{"compound": "MgO4Ti2", "space_group": "No. 227", "system": "uniaxially strained by +2% along [001]", "method": "PET-MAD-S 1.6 (machine-learned potential)", "remark": "without LO-TO splitting", "highest phonon wavenumber at q = 0 (without LO–TO splitting) [cm⁻¹]": 611}
{"compound": "O5SW2", "space_group": "No. 99", "method": "hybrid DFT (HSE06)", "remark": "without LO-TO splitting", "highest phonon wavenumber at q = 0 (without LO–TO splitting) [cm⁻¹]": 1087}
{"compound": "BaIn2Mg2", "space_group": "No. 139", "system": "constrained to the BaMg2Au2 lattice", "method": "PET-MAD-S 1.6 (machine-learned potential)", "remark": "without LO-TO splitting", "highest phonon wavenumber at q = 0 (without LO–TO splitting) [cm⁻¹]": 273}
{"compound": "Al5Ni", "space_group": "No. 164", "method": "PET-OMat-S (machine-learned potential)", "remark": "without LO-TO splitting", "highest phonon wavenumber at q = 0 (without LO–TO splitting) [cm⁻¹]": 331}
{"compound": "4H-tin disulfide", "system": "[1-100]–[11-20] shear strain: +2.25%", "method": "HSE06+D3", "remark": "without LO-TO splitting", "highest phonon wavenumber at q = 0 (without LO–TO splitting) [cm⁻¹]": 372, "lab value": "unstrained SnS2 (P-3m1): highest zone-centre phonon = 339 cm⁻¹ (single crystal, room-temperature far-infrared reflectivity)"}
{"compound": "Na2HfCl4Br2", "space_group": "I4/m", "method": "DFT (r2SCAN)", "remark": "without LO-TO splitting", "highest phonon wavenumber at q = 0 (without LO–TO splitting) [cm⁻¹]": 307}
{"compound": "HfN2OTi", "space_group": "No. 107", "method": "DFT (r2SCAN)", "remark": "without LO-TO splitting", "highest phonon wavenumber at q = 0 (without LO–TO splitting) [cm⁻¹]": 820}
{"compound": "SrCrF6", "space_group": "R-3", "method": "DFT (PBEsol)", "remark": "doubtful: it relaxed to a cell whose proportions differ from the given one's by over 8%; without LO-TO splitting", "highest phonon wavenumber at q = 0 (without LO–TO splitting) [cm⁻¹]": 623}
{"compound": "In2Mg2O5", "space_group": "No. 160", "method": "DFT (PBEsol)", "remark": "without LO-TO splitting", "highest phonon wavenumber at q = 0 (without LO–TO splitting) [cm⁻¹]": 667}
{"compound": "AlBAs2", "space_group": "R3m", "system": "at 20 GPa", "method": "DFT (PBEsol)", "remark": "without LO-TO splitting", "highest phonon wavenumber at q = 0 (without LO–TO splitting) [cm⁻¹]": 740}
{"compound": "Al2BiInP2", "space_group": "No. 8", "method": "DFT (r2SCAN)", "remark": "without LO-TO splitting", "highest phonon wavenumber at q = 0 (without LO–TO splitting) [cm⁻¹]": 433}
{"compound": "delafossite CoO2Pd", "space_group": "No. 166", "system": "(0001) in-plane biaxial strain of +2.4%", "method": "vdW-DF2", "remark": "without LO-TO splitting", "highest phonon wavenumber at q = 0 (without LO–TO splitting) [cm⁻¹]": 613, "lab value": "unstrained CoO2Pd (delafossite, R-3m): highest zone-centre phonon = 730 cm⁻¹ (single crystal)"}